Computed values

InAl2P2Sb (Imm2) by DFT-r2SCAN → volume 25 Å³ per atom
NaLiV<sub>2</sub>Se<sub>3</sub>S (#12), under biaxial strain of +3% in the (001) plane by DFT-r2SCAN → hole mass (harmonic mean over directions) 1.273 m_e, energy relative to the unstrained cell 13.86 meV/atom, mean in-plane stress, positive in tension 4.015 GPa
sodium iron trifluoride (#63), +2% [010] uniaxial strain by DFT-PBEsol → volume 11 Å³ per atom [experiment: unstrained NaFeF3 (Cmcm): volume = 11.95 Å³/atom (300 K, diffraction)]
monoclinic KRb₃Na₂Ir₂Br₁₂ (Cm) by DFT-HSE06 → computed smallest direct gap 3.128 eV
HgGeTe (#12), at a pressure of 0.5 GPa by DFT-PBEsol → volume 28 Å³ per atom
K<sub>2</sub>PbCd<sub>2</sub>Te<sub>4</sub> (#12), ε = +2% along [100], all other strain components zero by DFT-HSE06 → computed band gap 1.7 eV
W<sub>2</sub>MoCo<sub>3</sub> (#25), under biaxial strain of +2.4% in the (010) plane by DFT-r2SCAN → longest distance from Mo to its first shell of neighbours 2.988 Å, strain normal to the (010) plane -3.366 %
IrNiCu5 (Cm) by DFT-PBEsol → density 11.56 g/cm³, mean distance to the nearest neighbour 2.491 Å, lattice constant a 8.469 Å, lattice constant b 2.540 Å, lattice constant c 7.626 Å, β of the conventional cell 95.22 °
GeSeTe (#71) by rVV10 (remark: without LO-TO splitting) → top optical phonon 256 cm⁻¹
Na2CdBr4 (Cmmm) by HSE06+BSE → median energy of the optical transitions 7.287 eV
UPtSn (#189), ε = +1.5% along [1-100], all other strain components zero by DFT (LDA) → net moment 0.9 μB per atom
V₃WCN₂ (Imm2, orthorhombic), -1.2% biaxial strain in the (010) plane by DFT-r2SCAN → longest distance from N to its first shell of neighbours 2.088 Å, strain normal to the (010) plane 0.441 %
CdCr<sub>2</sub>SnO<sub>6</sub> (#146) by PBEsol+SOC → net moment 0.6 μB per atom
FeH3 (Pm-3m) by DFT-r2SCAN → density of states within about 0.2 eV of the Fermi level 0.434 states/eV per atom, mean Fermi velocity 3.567 10⁵ m/s, spin polarisation near the Fermi level -79.25 %, shear modulus (Hill average) 146.3 GPa, Young's modulus (Hill average) 360.2 GPa, elastic constant C11 459.1 GPa
Pt<sub>3</sub>Ge (#140), at a pressure of 9 GPa by vdW-DF-cx (remark: doubtful: the average over energy may be far from the value at the Fermi level itself, and can even change the other way) → density of states within about 0.2 eV of the Fermi level 0.248 states/eV per atom
Na3InCl6 (R3), at 3 GPa by DFT-HSE06 → change in volume -9.723 %